Simulation summary

Crystal & Space group & Case & experiment & Functional & Remark & Result \\
\hline
SnGeSiN$_{4}$ & P2$_{1}$/m & - & - & HSE06+D3(BJ) & - & computed minimum direct energy gap 3.215 eV \\
(110) iridium(IV) oxide surface & Pa$\bar{3}$ & 8.6 Å thick film & bulk IrO2 (rutile, P42/mnm): band gap 0 eV (metallic, no gap) & DFT-LDA & - & computed VBM–CBM gap 0.00 eV \\
(110) MnCoAlSi surface & F$\bar{4}$3m & 4.0 Å thick film & - & DFT (PBEsol) & doubtful & density of electronic states g(E) within roughly 0.2 eV on either side of the Fermi level 1.979 states/eV per atom \\
(100) β-NaFeO2-type magnesium silicon nitride surface & - & 10.6 Å thick film & - & PBE0@PBE & - & IP 6.11 eV \\
NbWSi$_{4}$ & - & thin film exposing the (100) face, ~8 Å thick ({001} of the parent tetragonal lattice), outermost Si replaced by Al & - & DFT (PBEsol) & - & work function 3.24 eV \\
(11$\bar{2}$0) ordered ZnS$_{0.5}$Te$_{0.5}$ surface & R3m & 6.1 Å thick film & - & DFT-LDA & - & IP 5.71 eV \\
(110) zinc blende cadmium(II) selenide surface & - & 12.9 Å thick film & CdSe (wurtzite, P63mc): ionisation energy 6.62 eV ((110) face, photothreshold) & BLYP+D3(BJ) & - & IP 5.47 eV \\
(010) Pb$_{3}$Se$_{2}$Te surface & C2/m & 20.2 Å thick film & - & WC & - & computed VBM–CBM gap 0.33 eV \\
LuScSi2O7 & C2 & - & - & HSEsol & - & computed widest band gap in the vicinity of the Fermi level 6.627 eV; computed gap between the highest occupied and lowest unoccupied levels 6.627 eV \\
ordered NbSe$_{1.5}$Te$_{0.5}$ & P3m1 & +1% biaxial strain in the (0001) plane & - & DFT-LDA & doubtful & density of electronic states g(E) within roughly 0.4 eV on either side of the Fermi level 0.740 states/eV per atom \\
(100) PbSbO$_{2}$Br surface & I4mm & 5.9 Å thick film & - & MACE-MPA-0 (machine-learned potential) & - & surface energy 0.37 J/m^2 \\
HfSTe & P3m1 & neutral sulfur vacancy, 27-atom supercell, referenced to the pure elements & - & DFT (PBE) & doubtful: it includes the strain energy of another functional's geometry & formation enthalpy 4.17 eV \\
bulk Janus 3R-MoSSe & - & isolated sheet, 2 ML & MoSSe (P3m1): optical gap 1.78 eV (film, 1 layer, 0 K, photoluminescence of the neutral exciton) & r2SCAN+rVV10 & - & computed VBM–CBM gap 0.88 eV \\
MoGe & P6/mmm & (10-10) surface, 6.2 Å film & - & DFT-LDA & doubtful: it includes the strain energy of another functional's geometry & surface energy 2.12 J/m^2 \\
MnZnPCl & R3m & - & - & MACE-MPA-0+D3(BJ) (machine-learned potential) & not the ground state & arithmetic mean of the Voigt and Reuss shear moduli 15.79 GPa; aggregate Young's modulus Y (VRH) 40.53 GPa; C11 82.58 GPa; C12 44.09 GPa; C13 0.25 GPa; C33 51.53 GPa \\
CdNi3O4 & Pm-3m & neutral Ni-on-Cd antisite, 32-atom cell & - & DFT (PBEsol) & - & average outward displacement of the defect's nearest neighbors -0.252 Å; largest host-atom relaxation distance 0.252 Å \\
Ba$_{2}$ZrTiO$_{6}$ & Fm$\bar{3}$m & - & - & DFT (PBEsol) & - & lattice parameter a 8.146 Å; density ρ 6.264 g/cm3; mean nearest-neighbour distance 2.170 Å; average distance from Ba to its 12 nearest neighbors 2.881 Å \\
Ba$_{2}$S$_{3}$ & I4$_{1}$md & - & - & PBEsol+D3(BJ) & - & E$_{f}$ -2.02 eV/atom \\
(11$\bar{2}$0) ordered PbS$_{0.75}$Se$_{0.25}$ surface & R$\bar{3}$m & 10.7 Å thick film & - & r2SCAN meta-GGA & - & electron affinity 4.16 eV \\
In$_{4}$Ga$_{3}$PAs$_{6}$ & R3m & - & - & SevenNet-0 (machine-learned potential) & - & C44 18.78 GPa; Voigt-Reuss-Hill Poisson ratio ν$_{VRH}$ 0.311; estimated Vickers hardness (empirical correlation) 3.221 GPa \\
Janus PtSSe & - & isolated sheet, 2 ML & - & PBE+D3(BJ) & - & computed minimum direct energy gap 0.895 eV \\
Al$_{3}$P$_{2}$As & - & thin film exposing the (100) face, around 8 Å thick, {110} surface in the parent cubic setting, substitutional Sb on the outermost As sites & - & HSE06 hybrid DFT & - & IP 6.00 eV \\
(001) magnesium monoxide surface & - & 16.8 Å thick film & MgO (rocksalt, Fm-3m): electron affinity 0.85 eV (300 K) & DFT (PBE) & - & electron affinity 1.49 eV \\
metallic silver & - & thin film exposing the (111) face, around 10 angstroms thick, outermost silver swapped out for gold & - & DFT (PBEsol) & doubtful & work function 5.15 eV \\